Compound; Symmetry; Case; observed; Theory; Remark; Result
RbAlP; C2/m, monoclinic; -; -; HSE06; -; calculated band gap 1.17 eV
cubic cadmium fluoride; -; -; -; r2SCAN; -; magnetic moment 0.00 μ_B/atom
MgGeAs2; I-42d; -; -; r2SCAN; -; "e-ph coupling parameter for 0.1 doped holes per atom using the r²SCAN functional 0.76; r2SCAN logarithmically averaged phonon energy ħω_log at a doping of 0.1 holes per atom 11.3 meV; superconducting Tc from an anisotropic r2SCAN calculation at a hole concentration of 0.1 per atom 5.6 K; r2SCAN Tc for p-type doping of 0.1 holes per atom 5.0 K"
Y4Ni3Rh; Pmm2, orthorhombic; -; -; r2SCAN; -; r2SCAN electron-phonon resistivity at room temperature in the lowest-resistivity direction, including any SOC correction 25.07 micro-ohm cm
Nb3S2; I4/mmm, tetragonal; -; -; phonons alone in r2SCAN, at 300 K; relaxed again to a c axis 8% longer than its try's; "r2SCAN electron mean free path at room temperature, including any spin-orbit correction 5.5 nm; electron-phonon resistivity ρe-ph at room temperature 32.33 micro-ohm cm"
Cd2GeO4; Imma; -; Cd2GeO4 (Pnma): volume 13.54 Å³/atom (diffraction); HSE06; -; average volume per atom 12.6 Å³/atom
1T'-tantalum ditelluride; -; -; volume 26.32 Å³/atom (diffraction); r2SCAN+rVV10; -; average volume per atom 26.7 Å³/atom
MgHg4Te5; I-4, tetragonal; temperature: 300; -; HSE06; -; HSE06 κph(300 K) along the crystallographic c axis from the Peierls–Boltzmann equation 0.91 W/mK
Ba2HfS4; I4/mmm, tetragonal; -; -; HSE06; -; heavier-carrier mean m* from HSE06 0.981 m_0
ZnTi6N4; Cmcm; -; -; r2SCAN; -; heat of formation -1.53 eV atom⁻¹
monoclinic yttrium oxide; -; -; Y2O3 (Ia-3): electronic permittivity 3.72 (square of refractive index); PBE0; -; "ε∞ 3.81; lowest optical phonon frequency at Γ 92 cm⁻¹; highest Γ-point phonon frequency including LO–TO splitting 653 cm⁻¹"
Sc2PdAl (103); P4/mmm, tetragonal; -; -; r2SCAN; -; E_surf 1.46 J/m^2
copper metavanadate (CuV2O6); P-1, triclinic; -; -; Boltzmann equation in the hybrid HSE06; without scattering by spins; "max/min LTC anisotropy at room temperature (DFT-HSE06 + BTE) 2.76; lattice contribution to the thermal conductivity at room temperature, minimized over direction (Boltzmann equation, HSE06 hybrid functional) 2.36 W/mK; average lattice thermal conductivity at room temperature (HSE06) 4.5 W/mK"
ThZnAsN; P4/nmm, tetragonal; -; -; HSE06; -; minimum vertical separation between the two lowest conduction bands near the CBM (HSE06, up to 5 eV) 0.36 eV
CoPtF6; R-3, rhombohedral; -; -; r2SCAN; without scattering by spins; "lattice thermal conductivity κa at room temperature from r2SCAN BTE calculations 8.80 W/mK; lattice contribution to the thermal conductivity along b at room temperature (Boltzmann transport, r2SCAN meta-GGA) 8.80 W/mK; c-axis κ_lat at room temperature from first-principles Boltzmann transport (r²SCAN) 12.87 W/mK; direction-averaged phonon thermal conductivity of the isotopically pure crystal at room temperature from the Boltzmann transport equation with r2SCAN 10.17 W/mK; highest principal lattice thermal conductivity (LTC) at room temperature from an r2SCAN phonon BTE calculation 12.87 W/mK"
Gd2GaAsO7; Imma, orthorhombic; -; -; r2SCAN; -; "theoretical density 7.47 g/cm^3; cohesive energy of the solid 5.73 eV atom⁻¹"
K2Sr2Si2O7; P-31m, trigonal; -; -; r2SCAN; -; bulk modulus K 91 GPa
Pd4Se; P-421c; -; density 10.74 g/cm³ (pycnometry); r2SCAN+rVV10; -; "theoretical density 10.76 g/cm^3; energy above the lowest-energy combination of other phases -11 meV/atom; cohesive energy of the solid 4.28 eV atom⁻¹; D(EF) 0.44 per eV per atom"
YAgS2 (11-20); R3m, rhombohedral; -; -; r2SCAN+rVV10; -; E_surf 0.73 J/m^2
In2AlP3; Imm2, orthorhombic; -; -; r2SCANh; -; average volume per atom 23.7 Å³/atom
Ag5In2Cl12; P-1, triclinic; -; -; r2SCAN; -; bulk modulus K 22 GPa
TaNb4Se2S2; C2/m, monoclinic; -; -; r2SCAN; -; heat of formation -0.89 eV atom⁻¹
VCr; Pm-3m, cubic; -; -; r2SCAN; -; "theoretical density 6.70 g/cm^3; energy above the lowest-energy combination of other phases 29 meV/atom; cohesive energy of the solid 4.05 eV atom⁻¹; D(EF) 0.96 per eV per atom"
Ga2Al4O9; C2/m, monoclinic; -; -; DD-r2SCANH with spin-orbit coupling; -; smallest vertical gap relative to the band gap Eg, both from DD-r2SCANH 0.10 eV